Simulation summary

We ran PBE on Ge₅Si (space group P3m1) ((11-20) biaxial strain, ε = +0.75%) and found that its lowest optical phonon at the zone centre (negative if imaginary) is 56.81 cm⁻¹.
We ran PBE on ordered Cd₀.₅Zn₀.₅S (space group P3m1) ((0001) biaxial strain, ε = +4.5%) (remark: doubtful) and found that its static dielectric constant is 11.7.
When ordered Sc₀.₅In₀.₅N (space group C2/m) ((001) biaxial strain, ε = +2%) is calculated with PBE, the calculated band gap is 1.12 eV.
We ran PET-OMAD-S (machine-learned potential) on Hg₆TeS₂Se₃ (space group C2) and found that its bulk modulus is 50 GPa.
When α-calcium fluoride is calculated with PBEsol, the lowest optical phonon at the zone centre (negative if imaginary) is 250.3 cm⁻¹, the mean electronic relative permittivity is 2.316, the long-wavelength refractive index (mean over directions) is 1.522 and the birefringence (extraordinary less ordinary index) is 0.000. As measured, it has an electronic permittivity of 2.045 (fluorite) and a refractive index of 1.434 (average index). As measured, CaF2 (Fm-3m) has a size of the birefringence of 0.0025 (evaporated film, from columnar microstructure, optic axis normal to film).
When Li₇TaO₆ (space group R3) ((0001) biaxial strain, ε = +1.5%) is calculated with MACE-MPA-0 (machine-learned potential), the volume is 9.8 Å³ per atom.
We ran PBE on BST50 (space group Amm2) (+3% [010] uniaxial strain) and found that its volume is 13.0 Å³ per atom.
When YInAlN₃ (space group I4mm) is calculated with PET-OMat-S (machine-learned potential) (remark: without LO-TO splitting), the highest zone-center phonon frequency is 716 cm⁻¹.
When In₅Cl₉ (space group R-3c) ((0001) in-plane biaxial strain of +2.4%, no out-of-plane cell relaxation) is calculated with HSE06, the calculated band gap is 3.75 eV.
We ran PBE0 on ordered InP₀.₅As₀.₅ (space group P-4m2) and found that its calculated band gap is 1.43 eV.
We ran rev-vdW-DF2 on AlBNAs (space group R3m) and found that its volume is 12.8 Å³ per atom.
We ran PBE on lithium (space group Im-3m) and found that its bulk modulus is 14 GPa. In the lab, Li (Im-3m) shows a bulk modulus of 11.6 GPa (experimental value quoted from Kittel's table).
When Pb₄Nb₂O₉ (space group P-3m1) (under 4 GPa pressure) is calculated with r2SCAN, the hole mass (harmonic mean over directions) is 1.637 m_e.
We ran LDA on hafnium oxide (space group Pca2₁) (remark: doubtful: it includes the strain energy of another functional's geometry) and found that its formation energy is -3.96 eV per atom. As measured, HfO2 (monoclinic, P21/c) has a formation enthalpy of -1144.7 kJ/mol (298 K).
When LuPt₂Si₂ (space group I4/mmm) is calculated with r2SCAN, the lattice constant a is 4.141 Å, the lattice constant c is 9.761 Å, the density is 12.33 g/cm³ and the mean distance to the nearest neighbour is 2.520 Å. Measurements on LuPt2Si2 (I4/mmm) find a = 4.095, c = 9.939 Å (diffraction).
When YScF₆ (space group P-3m1) is calculated with SevenNet-l3i5+D3(BJ) (machine-learned potential), the volume is 13.5 Å³ per atom.